Computed values

| compound | symmetry | case | measured | method | result |
|---|---|---|---|---|---|
| monoclinic Cu2GeS3 | - | - | - | r2SCAN meta-GGA | bulk modulus 82 GPa |
| ZnPt5As | #123 | - | - | r2SCAN meta-GGA | resistivity times mean free path 15.0 10⁻¹⁶ Ω m²; resistivity times mean free path, along the best axis 14.8 10⁻¹⁶ Ω m²; resistivity times mean free path, along the worst axis 15.4 10⁻¹⁶ Ω m²; spin polarisation of the current, negative for the minority spin 0.00 % |
| KNaScInO4 | R3m | - | - | r2SCAN meta-GGA | density 4.56 g/cm³; energy above competing phases 13 meV/atom; cohesive energy 4.92 eV/atom |
| PbSe3(10-3) | #11 | - | - | r2SCAN+rVV10 | surface energy 0.3 J/m² |
| Mn4CuNaTe6 | #8 | - | - | r2SCAN meta-GGA | calculated band gap 0.0 eV |
| V2HfThO9 | #36 | - | - | r2SCAN+U | calculated band gap 3.5 eV |
| PdMgAs | #216 | spin-orbit: if heavy | - | isotropic Eliashberg theory in r2SCAN | superconducting temperature by isotropic Eliashberg theory in r2SCAN, with any correction for spin-orbit coupling 3.0 K |
| Ba4PdAs2 | I-42d | temperature: 600, bands: hse06, doping: 19 | - | Boltzmann transport at a constant relaxation time (r2SCAN's bands fitted to HSE06's, with spin-orbit coupling) | Seebeck coefficient with 10¹⁹ electrons per cm³ at 600 K from the bands alone -397 μV/K; conductivity mass with 10¹⁹ electrons per cm³ at 600 K 0.47 mₑ; complexity factor with 10¹⁹ electrons per cm³ at 600 K 3.5; peak power factor with electrons at 600 K for 10 fs 24.9 μW/(cm K²); peak power factor with electrons at 600 K for 10 fs along the best axis 64.7 μW/(cm K²); ratio of the best axis's peak power factor with electrons at 600 K to the worst axis's at that doping 12.7 |
| BeSi2B2 | #62 | - | - | r2SCAN meta-GGA | density 2.71 g/cm³; energy above competing phases 143 meV/atom; cohesive energy 5.02 eV/atom |
| Os3Ru | #194 | - | - | r2SCAN meta-GGA | formation energy 0.0 eV per atom |
| Ga4Te3Se3 | #1 | - | - | HSE06 hybrid DFT | calculated band gap 2.0 eV |
| chalcopyrite AgInSe2 | I-42d | gap: HSE06, wavelength: 1550, thickness: 500 | refractive index 2.62 (chalcopyrite, at 10600 nm), size of the birefringence 0.003 (ne > no) | r2SCAN+rVV10 with independent particles and HSE06's gap, at long wavelengths | long-wave refractive index by independent particles 2.76; long-wave birefringence by independent particles 0.002 |
| Mo4Sc3Li3S14 | #1 | - | - | r2SCAN meta-GGA | volume 20 Å³ per atom |
| HfOsTe | F-43m | (331) surface | - | r2SCAN+rVV10 | surface energy 1.8 J/m² |
| Ni2CoFe | #123 | - | - | phonons alone in PBEsol, with the spins held in order, at 300 K | phonon-limited resistivity at 300 K 2.09 μΩ cm; phonon-limited mean free path of electrons at 300 K 67.5 nm |
| RhAsSe | #198 | temperature: 600, bands: hse06, carriers: electrons, doping: 19 | - | r2SCAN's bands fitted to HSE06's (with spin-orbit coupling) | band gap of the bands used, in HSE06 with spin-orbit coupling 1.47 eV |
| FeDyB4 | #65 | - | - | r2SCAN meta-GGA | formation energy -0.6 eV per atom |
| Ni7Mn | #225 | - | - | DFT (PBEsol) | phonon-limited resistivity at 300 K along the best direction 3.59 μΩ cm; mean spin polarisation of a current that phonons alone scatter 73 %; size of the mean spin polarisation of a current that phonons alone scatter 73 %; largest spin polarisation along any direction of a current that phonons alone scatter 73 % |
| Hf5Mg3N8 | #166 | - | - | r2SCAN meta-GGA | least plasma energy over polarisations 4.71 eV; ratio of the second-greatest to the greatest of the three principal plasma energies 1; share of sunlight that a flat surface absorbs 52 %; transmittance of daylight through a film 10 nm thick 93 %; plasmonic quality −ε1/ε2 at 633 nm 0.00; reflectance at 633 nm 13 % |
| TaNi2Te2 | P-3m1 | - | TaNi2Te2 (Pnma): volume 19.68 Å³/atom (diffraction) | r2SCAN meta-GGA | volume 22 Å³ per atom |
| Sn3Au3PtSc4Sb | #160 | - | - | r2SCAN+rVV10 | volume 22 Å³ per atom |
| Au6Sc5LuSb8 | #1 | - | - | r2SCAN+rVV10 | magnetic moment 0.0 μB per atom |
| Ti3Mg2O8(110) | #212 | - | - | r2SCAN meta-GGA | surface energy 0.9 J/m² |
| LiGe2Br5 | #8 | - | - | r2SCAN+rVV10 | volume 29 Å³ per atom |
| V2TiN3(01-12) | #166 | - | - | r2SCAN meta-GGA | work function 3.5 eV |
| CdZnGe2As4 | I-4 | - | - | perturbation theory (r2SCAN) | electronic permittivity, as AMSET was given it 14.6 |
| Ag3BO3 | #167 | temperature: 300 | - | Boltzmann equation in r2SCAN | mean width of the phonons, as a share of their frequency, in r2SCAN at 300 K 9.1 % |
| WNbC2 | #187 | - | - | r2SCAN meta-GGA | density 11.38 g/cm³; energy above competing phases 227 meV/atom; cohesive energy 7.59 eV/atom; states at Fermi level 0.43 per eV per atom |
| NiLa2Ge6 | #64 | - | - | r2SCAN, from the Fermi surface | mean plasma frequency 2.14 eV |
| ScAsS3 | #62 | - | - | r2SCAN meta-GGA | density 3.39 g/cm³; energy above competing phases 68 meV/atom; cohesive energy 4.27 eV/atom |
| LiGe(101) | #123 | - | - | r2SCAN meta-GGA | surface energy 0.6 J/m² |
| NbLi5O5 | #12 | - | - | DD-RSH-CAM with spin-orbit coupling | calculated excess of the least direct gap over the band gap by DD-RSH-CAM 0.18 eV |